Calculated properties

half-Heusler ZrCoBi by DFT-PBE -> volume per atom 20 Å³/atom
ordered Sn0.25Si0.75 (space group R3m), +1.5% strain applied along the [0001] axis by RPBE -> volume per atom 25 Å³/atom
MgCdAl4O8 (space group F-43m) by DFT-PBE -> volume per atom 10 Å³/atom
D022 NbAl3 (space group I4/mmm) by PW91 -> volume per atom 16 Å³/atom
ordered MgS0.5Se0.5 (space group R3m) by DFT-PBEsol -> volume per atom 24 Å³/atom
gamma-TiCu (space group P4/nmm), under an applied pressure of 5 GPa by DFT-PBEsol -> volume per atom 13 Å³/atom [expt.: TiCu (P4/nmm) at ambient pressure: volume = 14.22 Å³/atom (diffraction)]
Ag2ClBr (space group Fd-3m) by DFT-PBE -> volume per atom 23 Å³/atom
NbGa3 (space group I4/mmm), at 5 GPa by DFT-PBE -> volume per atom 15 Å³/atom [expt.: NbGa3 (I4/mmm) at ambient pressure: volume = 15.69 Å³/atom (diffraction)]
ordered W0.5Mo0.5O3 (space group Amm2) by rev-vdW-DF2 -> volume per atom 13 Å³/atom
RhCu (space group Cmmm), under an applied pressure of 3 GPa by DFT-r2SCAN -> volume per atom 13 Å³/atom
Hf4BNS2 (space group P-3m1) by DFT-PBEsol -> volume per atom 15 Å³/atom
A-type Y2O3 (space group P-3m1) by DFT (LDA) -> volume per atom 13 Å³/atom [expt.: Y2O3 (Ia-3): volume = 14.91 Å³/atom (diffraction)]
ordered Si0.625Ge0.375 (space group P-43m), (111) in-plane biaxial strain of -1.2% by GFN1-xTB (tight binding) -> volume per atom 22 Å³/atom
ordered W0.5Mo0.5Se2 (space group P-6m2) by rev-vdW-DF2 -> volume per atom 21 Å³/atom
Y2CoGa8 (space group P4/mmm) by DFT-PBE -> volume per atom 18 Å³/atom
BiTaSe4 (space group Cmmm) by DFT-PBEsol -> volume per atom 27 Å³/atom
ZnRuAs2 (space group R3m) by DFT-PBEsol -> volume per atom 21 Å³/atom
ordered MgSn0.5Ge0.5O3 (space group R3), +1.6% strain applied along the [1-100] axis by MACE-MPA-0 (machine-learned potential) -> volume per atom 11 Å³/atom
TiWRu2 (space group P4/mmm), +1.5% biaxial strain in the (001) plane by PET-OMAD-S (machine-learned potential) -> volume per atom 14 Å³/atom
Hf4ZrCN4 (space group Imm2) by MACE-MPA-0 (machine-learned potential) -> volume per atom 12 Å³/atom
ordered Hf0.5Ti0.5O2 (space group I-4m2) by PET-MAD-S 1.6 (machine-learned potential) -> volume per atom 13 Å³/atom
ordered Sn0.75Si0.75Ge0.5C (space group P3m1), under an applied pressure of 5 GPa by DFT-PBE -> volume per atom 16 Å³/atom
ErNiSb (space group F-43m) by DFT-PBE -> volume per atom 21 Å³/atom [expt.: volume = 20.55 Å³/atom (diffraction)]
ordered Cd0.75Hg0.25S (space group Pm) by MACE-MPA-0 (machine-learned potential) -> volume per atom 27 Å³/atom
Sr2MgOsO6 (space group Fm-3m) by MACE-MPA-0 (machine-learned potential) -> volume per atom 13 Å³/atom
PtCu4Al2 (space group R3m), -1.6% strain applied along the [0001] axis by DFT-PBE -> volume per atom 14 Å³/atom
Ge2SbGaTe5 (space group P3m1), (0001) in-plane biaxial strain of +2% by rev-vdW-DF2 -> volume per atom 29 Å³/atom
Mn3Ni2Si (space group Fd-3m), +1% biaxial strain in the (001) plane by DFT-PBEsol -> volume per atom 12 Å³/atom
TaMnCoAl (space group F-43m), +0.75% strain applied along the [110] axis by MACE-MPA-0 (machine-learned potential) -> volume per atom 13 Å³/atom
ordered Hf0.25Zr0.25Ti0.5O2 (space group C222) by SevenNet-0 (machine-learned potential) -> volume per atom 13 Å³/atom
ordered Ga0.5Al0.5P (space group P3m1) by GFN1-xTB (tight binding) -> volume per atom 22 Å³/atom
W3ReS5Se3 (space group P3m1) by r2SCAN+D3(BJ) -> volume per atom 19 Å³/atom